crystal; symmetry; case; expt.; theory; remark; result
YAgGe2; P21/m; -; -; r²SCAN; -; "unscreened Drude ħω_p 2.78 eV; minimum unscreened plasma energy over polarizations 2.61 eV; energy of the lowest-lying plasmon 14.42 eV; solar absorptivity of the opaque material 43 %; T_lum (film thickness 10 nm) 18 %; energy width ΔE of the hyperbolic window 0.00 eV"
Sc3MoAl8; R3m; -; -; r²SCAN; -; "unscreened Drude ħω_p 1.87 eV; minimum unscreened plasma energy over polarizations 1.11 eV; energy of the lowest-lying plasmon 15.96 eV; solar absorptivity of the opaque material 41 %; T_lum (film thickness 10 nm) 17 %; energy width ΔE of the hyperbolic window 0.00 eV"
NaLiPaCl6; P-31c; -; -; HSE06; -; calculated E_g (direct) 3.43 eV
TiNb3C4; Cmmm; -; -; r²SCAN; -; "titanium 3d density of states at the Fermi energy per eV per titanium atom 0.45; niobium 4d density of states at the Fermi energy per eV per niobium atom 0.53; carbon 2p density of states at the Fermi energy per eV per carbon atom 0.17"
Y6GaS5; C2/m; -; -; r²SCAN; metallic, and in good metals electrons carry most of the heat; "K/μ 1.55; longitudinal wave velocity 5.80 km/s; shear-wave speed c_s 3.42 km/s; mean sound velocity v_m 3.79 km/s; Debye temperature 402 K; minimum lattice thermal conductivity 0.90 W/mK"
Bi3AsS3; P21/m; -; -; r²SCAN+rVV10; -; "average Bader charge of Bi 1.16 e; average Bader charge of As -0.80 e; average Bader charge of S -0.89 e"
Rh6Zn5Sn; Cmmm; -; -; r²SCAN; -; "interband ε_2 at 0.5 eV 24; interband ε_2 at 0.75 eV 16; interband ε_2 at 1 eV 15; interband ε_2 at 1.25 eV 13; interband ε_2 at 1.5 eV 14; interband ε_2 at 2 eV 17"
CoSnO3; R3c; -; -; r²SCAN+U; -; "K/μ 2.27; longitudinal wave velocity 6.78 km/s; shear-wave speed c_s 3.57 km/s; mean sound velocity v_m 3.99 km/s; Debye temperature 530 K; minimum lattice thermal conductivity 1.5 W/mK"
Th2CoSi2; C2/m; -; -; r²SCAN; -; total magnetic moment per atom 0.00 Bohr magnetons per atom
Nb3GeB; Cmcm; -; -; r²SCAN; -; ρλ along the worst axis 26.6 ×10⁻¹⁶ Ω m²
Ca2CoAgN; P4/mmm; -; -; r²SCAN; -; "interband ε_2 at 3 eV 10; interband ε_2 at 5 eV 3.6"
KNbS4; C2/c; -; -; r²SCAN+rVV10; -; electron band mass 0.70 m_0
AgAlP2O7; P21/c; -; -; r²SCAN; -; "avg. Bader vol. (Ag) 18.4 Å3; avg. Bader vol. (Al) 3.2 Å3; avg. Bader vol. (P) 2.7 Å3; avg. Bader vol. (O) 13.6 Å3"
CaGe2P2; P42mc; -; -; r²SCAN shifted to the HSE06 gap; -; "calculated onset energy in excess of the band gap E_g 1.12 eV; photon energy hν at the 10 per micron onset of direct absorption 2.31 eV; absorption coefficient at 589 nm from direct transitions 2.6 per μm; ideal solar cell efficiency η (thickness L = 0.5 μm, direct absorption) 8.7 %"
Zr2SnC MAX phase; -; -; Young's modulus 178 GPa, density 7.16 g/cm³ (211 MAX phase, theoretical density from lattice parameters); r²SCAN; -; "shear modulus μ 86.7 GPa; elastic modulus (E) 215 GPa; Poisson's ratio (μ) 0.24; density 7.19 g/cc; bulk modulus under hydrostatic loading 137 GPa; A^U 0.05"
Sr2AuGa3; Pmm2; -; -; r²SCAN; -; "strontium 4d density of states at the Fermi energy per eV per strontium atom 0.23; gold 5d density of states at the Fermi energy per eV per gold atom 0.062; gallium 4s density of states at the Fermi energy per eV per gallium atom 0.023; gallium 4p density of states at the Fermi energy per eV per gallium atom 0.33"
LaMg6Cu6; Immm; -; -; r²SCAN; -; "d_NN(Cu–Cu) 2.58 Å; distance between the nearest magnesium and copper atoms 2.69 Å; distance between the nearest lanthanum and magnesium atoms 3.14 Å"
ScCoGe; P-62m; -; -; r²SCAN; -; N(E_F) 0.26 per eV per atom
ZrTi12Sn3; Pmmm; 119Sn Mössbauer spectroscopy; -; r²SCAN; -; average isomer shift relative to CaSnO3 or SnO2 1.51 mm/s
ZrTa5; Cmmm; -; -; r²SCAN; -; "d_NN(Ta–Ta) 2.82 Å; distance between the nearest zirconium and tantalum atoms 2.90 Å"
SrNiRhSb2; P4/nmm; -; -; r²SCAN; -; density of states at the Fermi energy including spin-orbit interaction 0.60 per eV per atom
Lu4Ru7Ge6; Im-3m; -; -; r²SCAN; -; formation enthalpy -0.65 eV per atom
CH4CsN3; Pnma; -; -; r²SCAN+rVV10; -; "stiffness matrix element C44 9.8 GPa; stiffness matrix element C55 10.2 GPa; stiffness matrix element C66 10.8 GPa"
CsLiTeI6; P312; -; -; r²SCAN+rVV10; -; cell volume per atom 47.1 Å^3/atom